DFT results

- beta-Si3N4, P = 2.5 GPa: DFT-r2SCAN average volume per atom 10 Å³ per atom; vs measured: Si3N4 (P63/m) at ambient pressure: volume = 10.40 Å³/atom (295 K, diffraction)
- MoSeTe, 2D form: DFT-PBE (remark: doubtful) ionization potential 4.8 eV
- fcc Pt: DFT-PBE (remark: doubtful) elastic modulus C11 307.9 GPa; vs measured: C11 = 348.7 GPa (single crystal, 300 K, inelastic X-ray scattering)
- HfSiO4 (space group F-43m): AM05 average volume per atom 23 Å³ per atom; vs measured: HfSiO4 (I41/amd): volume = 10.73 Å³/atom (diffraction)
- W4MoN5 (space group P-6m2, no. 187), -0.5% uniaxial strain parallel to [0001]: MACE-MPA-0 (machine-learned potential) strain energy 0.652 meV atom⁻¹, uniaxial tensile stress (negative in compression) -4.214 GPa
- GeSnO4 (space group Cmmm): DFT-HSE06 calculated E_gap 3.1 eV
- V6CN5 (space group P2/m, no. 10), (001)-plane biaxial strain: -1%: DFT (LDA) electronic DOS in a window of about ±0.4 eV centered on the Fermi energy 0.767 states/eV per atom
- Pb2ZrSnO6 (space group I4/m): SevenNet-0 (machine-learned potential) (remark: without LO-TO splitting) maximum zone-center phonon frequency (no LO-TO splitting) 729 cm-1
- In2PAs (space group P-4m2): B3LYP calculated E_gap 1.1 eV
- BaCa2PAs (space group P4mm, no. 99), (100)-plane biaxial strain: -1.6%: SevenNet-l3i5 (machine-learned potential) average volume per atom 36 Å³ per atom
- CuGaO2 (space group P3m1): PBE+U net spin moment 0.0 Bohr magnetons per atom
- HfSi2O6 (space group C222, no. 21), P = 12 GPa: HSE06@PBE calculated E_gap 6.4 eV